DFT results

Crystal	Symmetry	Case	Method	Remark	Result	observed
RbLuSe2	No. 166	under +6.75% shear between [11-20] and [1-100]	HSE06@PBE	-	computed lowest direct band-gap energy E_dir 3.227 eV	-
sulvanite-type Cu3NbS4	-	-	PBE	-	lattice parameter a 5.552 Å; calculated density 3.996 g/cm^3; ⟨d_NN⟩ 2.341 Å	a = 5.501 Å (powder XRD)
GaB3P4	P-43m	-	SCAN	-	hole effective mass (harmonic mean over directions) 0.252 m0; Voigt–Reuss–Hill shear modulus 120.1 GPa; Hill-averaged Young's modulus 274.0 GPa; c11 253.0 GPa; c12 63.97 GPa	-
TiVO4	Pmmm	-	PBE	-	V/N 10.4 Å3/atom	-
rock-salt TiN	Fm-3m	-4.5% biaxial strain in the (001) plane	MEAM (force field)	without LO-TO splitting	maximum zone-center phonon frequency (no LO-TO splitting) 599 cm⁻¹	-
In4Se3S	P3m1	-	PBE+D3(BJ)	-	bulk modulus 29 GPa	-
ordered Ba0.5Sr0.5HfO3	No. 38	-	WC	-	computed E_gap 3.55 eV	-
Co6PtPd	No. 123	at the lattice parameters of Co6PtNi	LDA	-	density of electronic states g(E) within roughly 0.2 eV on either side of the Fermi level 1.223 states/eV per atom; spin polarisation near the Fermi level -52.07 %; highest spin moment of any atom 1.669 Bohr magnetons	-
LaScHf2O7	No. 5	uniaxial strain ∥ [010]: +1.6%	PBEsol	-	longest center-to-vertex distance in the O coordination polyhedron 2.274 Å; mean transverse normal strain -0.313 %	-
cuprite (Cu2O)	-	under +1.5% shear between [001] and [110]	HSE06	-	computed E_gap 1.94 eV	unstrained Cu2O (Pn-3m): band gap = 2.17 eV (300 K, direct)
PdTaNbS6	-	two-dimensional crystal, both in-plane lattice constants changed by +1%	MACE-MPA-0 (machine-learned potential)	-	E(ε) − E(0) 2.709 meV/atom; mean normal membrane stress (tension positive) 1.274 N/m	-
NaAu3S2	No. 12	-	PET-MAD-S 1.6 (machine-learned potential)	without LO-TO splitting	maximum zone-center phonon frequency (no LO-TO splitting) 361 cm⁻¹	-
Heusler TiRu2Al	Fm-3m	-	r2SCAN	-	heat of formation -0.84 eV per atom	-
ordered W0.5Mo0.5S2	No. 187	-1% equibiaxial strain in (0001)	GFN1-xTB (tight binding)	doubtful: it relaxed to a cell whose proportions differ from the given one's by over 8%; without LO-TO splitting	maximum zone-center phonon frequency (no LO-TO splitting) 451 cm⁻¹	-
H2ZrTeO6	No. 148	at 8 GPa	r2SCAN	-	computed lowest direct band-gap energy E_dir 4.116 eV	-
CoCl2	-	sheet, -1.5% uniaxial strain along a shortest lattice vector	PBEsol	-	workfunction 6.01 eV	-
AuInSTe	No. 160	-	PBE	doubtful	lattice parameter c 21.69 Å	-
ordered In0.25Ga0.25Al0.5P	No. 111	uniaxial strain ∥ [001]: -1.2%	PET-OMAD-S (machine-learned potential)	-	E(ε) − E(0) 0.589 meV/atom; applied uniaxial stress (σ > 0 for tension) -0.754 GPa	-
β-WP2	-	-	PET-MAD-S 1.6 (machine-learned potential)	-	V/N 14.8 Å3/atom	volume = 14.64 Å³/atom (diffraction)
BaHfInSi2	Cmmm	at 0.5 GPa	PBE	-	density of electronic states g(E) within roughly 0.2 eV on either side of the Fermi level 0.393 states/eV per atom	-
Pb2NBr	-	two-dimensional crystal	HSE06	-	ionization potential 6.13 eV	-
YSi2TaO8	No. 119	-	LAK	-	computed lowest direct band-gap energy E_dir 4.396 eV	-
WS2	-	two-dimensional crystal	BLYP	-	E_vac − E_CBM 3.98 eV	-
Si4Ge3C	No. 215	-	LDA	-	heat of formation 0.20 eV per atom	-